DFT results

Crystal & Space group & Case & Theory & Remark & Result & experimental value \\
\hline
TlNa & P4/mmm, #123 & P4/mmm ordered phase & DFT (PBE) & - & volume 30.2 Å³ per atom & TlNa (Fd-3m): volume = 25.97 Å³/atom (diffraction) \\
MnNaO$_2$ & P-1, #2 & - & DFT (PBEsol) & - & longest distance from Na to its first shell of neighbours 2.407 Å & - \\
Sn$_4$SeTe$_7$ & Pm, #6 & - & r2SCAN+rVV10 & doubtful: it includes the strain energy of another functional's geometry & energy of formation -0.17 eV per atom & - \\
GeSe & P6$_3$/mmc, #194 & - & PET-OMat-S (machine-learned potential) & doubtful: it includes the strain energy of another functional's geometry & energy relative to the R3m structure 64.89 meV/atom & - \\
alpha-V2O5 & Pmmn & at 5 GPa & DFT (PBE) & - & density 3.543 g/cm³; mean distance to the nearest neighbour 1.696 Å; shortest distance from V to another atom 1.592 Å & V2O5 (rhombic, Pmmn) at ambient pressure: density = 3.357 g/cm³ (291 K) \\
CuFeCl4 & Cmmm & - & DFT (PBEsol) & - & density of states within about 0.2 eV of the Fermi level 0.670 states/eV per atom; spin polarisation near the Fermi level -7.41 % & - \\
Zn$_2$PI & P-6m2, #187 & at a pressure of 0.5 GPa & PET-OMat-S (machine-learned potential) & without LO-TO splitting & top optical phonon 210 cm⁻¹ & - \\
Sn$_2$CoRu & P2$_1$, #4 & +1% equibiaxial strain in (010) & DFT (PBE) & - & net moment 0.26 μB per atom & - \\
Ag2YInSe4 & I-4 & - & DFT (r2SCAN) & - & mean electron mass 0.24 electron masses & - \\
h-BN & P6$_3$/mmc, #194 & uniaxial strain ε = +3.6% along [1-100] & r2SCAN+rVV10 & - & theoretical band gap 3.95 eV & unstrained BN (hexagonal, P63/mmc): band gap = 6.4 eV (approximate) \\
InMo$_6$As & Pm-3, #200 & - & PET-OMAD-S (machine-learned potential) & without LO-TO splitting & top optical phonon 260 cm⁻¹ & - \\
RuFe3N & C2 & - & PET-OMat-S (machine-learned potential) & - & lowest optical phonon at the zone centre (negative if imaginary) -125.7 cm⁻¹ & - \\
α-NaOH & - & under +1.8% shear between [100] and [010] & HSE06@PBE & - & theoretical smallest direct gap 4.581 eV & - \\
WTaSSe$_3$ & P3m1, #156 & - & revPBE & - & density of states within about 0.2 eV of the Fermi level 0.441 states/eV per atom & - \\
AgBiPI & R3m & - & DFT (PBE) & doubtful: it includes the strain energy of another functional's geometry & energy of formation -0.05 eV per atom & - \\
Mo3S4Se2 & P3m1 & - & DFT (LDA) & - & energy of formation -0.77 eV per atom & - \\
wurtzite BP & P63mc & - & WC & - & hole mass (harmonic mean over directions) 0.363 m_e & - \\
Sr2SnTiO6 & Fm-3m & -1.2% uniaxial strain along [110] & rigid-ion Morse (force field) & - & volume 12.7 Å³ per atom & - \\
tetragonal BiOCl & - & uniaxial strain ε = +1.5% along [110] & MACE-MPA-0+D3(BJ) (machine-learned potential) & - & energy relative to the unstrained cell 1.692 meV/atom; uniaxial stress, positive in tension 1.960 GPa & - \\
rock-salt SrTe & Fm-3m, #225 & - & PET-OMat-S (machine-learned potential) & - & volume 38.0 Å³ per atom & - \\
cubic perovskite CdCsCl$_3$ & - & - & SevenNet-l3i5+D3(BJ) (machine-learned potential) & - & volume 29.3 Å³ per atom & volume = 28.12 Å³/atom (diffraction) \\
SnGeSi4 & Imm2 & -2.25% biaxial strain in the (001) plane, other dimensions held & HSE06@PBE & doubtful: the step to a band edge, which was taken from another method's bands, may not hold here & theoretical smallest direct gap 0.914 eV & - \\
CdSnSeTe & - & nanosheet & DFT (PBEsol) & - & theoretical smallest direct gap 1.005 eV & - \\
NbRuO$_4$ & Cmmm, #65 & at a pressure of 5 GPa & DFT (PBE) & doubtful & largest spin moment on one atom 0.452 μB & - \\